CrTi5ZrN7 [I4mm] was studied in MACE-MPA-0 (machine-learned potential), where its cell volume per atom equals 10 A^3/atom.

SnGeTe2 [P4/mmm] was studied in PET-OMat-S (machine-learned potential), where its cell volume per atom equals 30 A^3/atom.

Within PBEsol, Ru5Pt3 [P-6m2] (+1% biaxial strain in the (0001) plane) is found to have a cell volume per atom of 14 A^3/atom.

Within PBEsol, Mg4CdZnO6 [P-3m1] (+2% uniaxial strain along [11-20]) is found to have a cell volume per atom of 10 A^3/atom.

ε-indium(II) selenide [P-6m2] (-3% biaxial strain in the (0001) plane) was studied in PBE+D3(BJ), where its cell volume per atom equals 28 A^3/atom.

Within PBEsol, CoCuAl5 [Cm] (+1% biaxial strain in the (010) plane) is found to have a cell volume per atom of 14 A^3/atom.

La2FeAlO6 [P4/mmm] (at 8 GPa) was studied in CHGNet 0.3.0 (machine-learned potential), where its cell volume per atom equals 11 A^3/atom.

Within PBE+D3(BJ), Ag2H2PCl [Amm2] (at 3 GPa) is found to have a cell volume per atom of 14 A^3/atom.

Sc2V2GeSi [P4mm] was studied in r²SCAN, where its cell volume per atom equals 17 A^3/atom.

Within vdW-DF, 1T-tin(IV) selenide (-2% biaxial strain in the (0001) plane) is found to have a cell volume per atom of 30 A^3/atom. When unstrained SnSe2 (P-3m1) is measured, the volume is 25.74 Å³/atom (diffraction).

Within SevenNet-0 (machine-learned potential), CoFe [C2/m] (+3% uniaxial strain along [010]) is found to have a cell volume per atom of 12 A^3/atom. In experiments on unstrained CoFe (Pm-3m), the volume is 11.66 Å³/atom (diffraction).

Within LDA, manganese(II) metavanadate (MnV2O6) [C2/m] (at 8 GPa) is found to have a cell volume per atom of 10 A^3/atom.

PbPd2O3 [Cmmm] was studied in r²SCAN, where its cell volume per atom equals 15 A^3/atom.

Within SevenNet-0 (machine-learned potential), Te2SO9 [Cmmm] (at 8 GPa) is found to have a cell volume per atom of 13 A^3/atom.

Within GFN1-xTB (tight binding), 2H-SiC [P63mc] (+1% biaxial strain in the (0001) plane) is found to have a cell volume per atom of 12 A^3/atom. In the lab, unstrained SiC (P63mc) shows a volume of 10.34 Å³/atom (diffraction).

Within rVV10, ZnGeO2 [P4/nmm] is found to have a cell volume per atom of 14 A^3/atom.

germanium (Ge) was studied in GFN1-xTB (tight binding), where its cell volume per atom equals 24 A^3/atom. In experiments on it, the volume is 22.64 Å³/atom (298 K, diffraction).

KCa4AsO3 [P-6m2] (-2% biaxial strain in the (10-10) plane) was studied in MACE-MPA-0 (machine-learned potential), where its cell volume per atom equals 24 A^3/atom.

Within PBEsol, magnesium tin nitride (MgSnN2) [P3m1] (at 4 GPa) is found to have a cell volume per atom of 14 A^3/atom.

MnTi3O7 [P21/m] was studied in PBE+U, where its cell volume per atom equals 12 A^3/atom.

Within PBEsol, AuInTe2 [P3m1] is found to have a cell volume per atom of 33 A^3/atom.

TiSnS4 [I-4m2] (at 1.5 GPa) was studied in vdW-DF-C09 (remark: doubtful: it relaxed to a cell whose proportions differ from the given one's by over 8%), where its cell volume per atom equals 23 A^3/atom.

CsGa7 [R-3m] (-1% uniaxial strain along [0001]) was studied in LDA, where its cell volume per atom equals 22 A^3/atom. Experimentally, unstrained CsGa7 (R-3m) has a volume of 22.97 Å³/atom (diffraction).

SrPbZrNbO6 [I-4] was studied in MACE-MPA-0 (machine-learned potential), where its cell volume per atom equals 14 A^3/atom.